When trigonal Pd₂AuAgSn₄ [P3̄m1] is calculated with SCAN, the volume is 20.9 Å³ per atom.

We ran GGA-PBEsol on tetragonal MoGeO₄ [P4̄2₁m] (remark: doubtful) and found that its volume is 10.4 Å³ per atom.

We ran SCAN on trigonal Pb₇SiC₄ [P3m1] and found that its volume is 24.5 Å³ per atom.

When rhombohedral CdHg₂Zn₂Se₅ [R3m] is calculated with Stillinger-Weber (force field), the volume is 25.7 Å³ per atom.

When monoclinic Au₆Si₂O₇ [C2/m] is calculated with MACE-MPA-0 (machine-learned potential), the volume is 15.2 Å³ per atom.

We ran HSE on tetragonal KLiZnS₂ [I4̄m2] and found that its volume is 20.9 Å³ per atom.

We ran HSE on orthorhombic Sc₂SbTe [Pmmn] and found that its volume is 25.7 Å³ per atom.

When tetragonal Ca₃Fe₂O₄Cl₂ [I4/mmm] is calculated with r2SCAN+rVV10, the volume is 14.2 Å³ per atom.

When rhombohedral PtAg [R3̄m] (-0.5% (0001) biaxial strain) is calculated with MS1, the volume is 15.5 Å³ per atom.

We ran MS0 on orthorhombic CaZrO3 [Pnma] (+1.6% uniaxial strain along [010]) and found that its volume is 13.1 Å³ per atom. In the lab, unstrained CaZrO3 (Pnma) shows a volume of 12.87 Å³/atom (diffraction).

We ran r2SCAN+D3(BJ) on orthorhombic LuSe₅ [Cmcm] and found that its volume is 26.7 Å³ per atom.

When Mo₂GaC MAX phase [P6₃/mmc] (+0.75% axial strain in the [112̄0] direction) is calculated with GGA-PBEsol, the volume is 13.0 Å³ per atom.

We ran rigid-ion Morse (force field) on monoclinic BaSn₂O₅ [C2/m] and found that its volume is 14.7 Å³ per atom.

We ran GGA-PBEsol on rhombohedral MgSnBr₆ [R3̄] and found that its volume is 28.0 Å³ per atom.

When ilmenite-type magnesium metastannate is calculated with PET-MAD-S 1.6 (machine-learned potential), the volume is 11.3 Å³ per atom.

When monoclinic Pd₂AlGe [P2₁/c] is calculated with GGA-PBEsol, the volume is 15.5 Å³ per atom.

When rhombohedral CrRuCo₄Al₂ [R3̄m] is calculated with SevenNet-0 (machine-learned potential), the volume is 11.9 Å³ per atom.

When orthorhombic tridymite (silicon dioxide) [C222₁] (+1.6% (010) biaxial strain) is calculated with GGA-PBEsol, the volume is 15.7 Å³ per atom. In experiments on unstrained SiO2 (C2221), the volume is 15.08 Å³/atom (diffraction).

When tetragonal LaRuAuGa₂ [P4/nmm] is calculated with optPBE-vdW, the volume is 20.7 Å³ per atom.

When hexagonal Ag₃InSn₂ [P6/mmm] is calculated with r²SCAN, the volume is 23.8 Å³ per atom.

We ran PET-OMAD-S (machine-learned potential) on rhombohedral HgZn₃Se₃Te [R3m] and found that its volume is 25.3 Å³ per atom.

When Cd3ZnSeTe3 [P3m1] is calculated with HSE, the volume is 32.1 Å³ per atom.

We ran GGA-PBEsol on tetragonal KAlSiO₄ [I4̄] (-1% (001) biaxial strain) and found that its volume is 15.3 Å³ per atom. Measurements on unstrained KAlSiO4 (P63) find a volume of 14.32 Å³/atom (diffraction).

When K2NiF4-type Ca2SiO4 [I4/mmm] (at 4 GPa) is calculated with HSE, the volume is 10.4 Å³ per atom. Measurements on Ca2SiO4 (P21/c) at ambient pressure find a volume of 12.37 Å³/atom (diffraction).

When cubic Pb₂CoNbO₆ [Fm3̄m] is calculated with mBEEF (remark: doubtful: the cells may be in different spin or electronic states, so their differences needn't come from the stated change), the volume is 12.0 Å³ per atom.

When monoclinic NbTa₄Mo [C2/m] is calculated with GGA-PBEsol, the volume is 17.2 Å³ per atom.

We ran PBEsol+U on trigonal TlNiAlF₆ [P312] and found that its volume is 15.1 Å³ per atom.

We ran r²SCAN on orthorhombic Cr₃Ir₁₃ [Amm2] and found that its volume is 14.0 Å³ per atom.

We ran GGA-PBEsol on trigonal Nb₄W₂Mo₃ [P3̄m1] (+0.5% (0001) biaxial strain) and found that its volume is 16.3 Å³ per atom.

We ran SOGGA11 on L12 TiCo₃ [Pm3̄m] (+2.4% axial strain in the [111] direction) and found that its volume is 12.5 Å³ per atom. Measurements on unstrained TiCo3 (Pm-3m) find a volume of 11.80 Å³/atom (diffraction).

When rhombohedral graphite (carbon) (+1% axial strain in the [112̄0] direction) is calculated with LDA, the volume is 8.4 Å³ per atom. Experiment gives unstrained C (R-3m) a volume of 8.74 Å³/atom (diffraction).

When NaAuC2 [P4/mmm] is calculated with PET-MAD-S 1.6 (machine-learned potential), the volume is 18.0 Å³ per atom.